## In5P3As2 in Cm, under uniaxial strain of -1.2% in the [010] direction
PBEsol results
remark: doubtful: the gap is so narrow that the bands may be crossed or inverted
calculated direct band gap: 0.103 eV
experimental value: In5P3As2 (alloy, F-43m): band gap 0.93 eV (film, 4 K, photoluminescence)

## NaAgO in I4/mmm
PBE+D4 results
calculated E_gap: 1.2 eV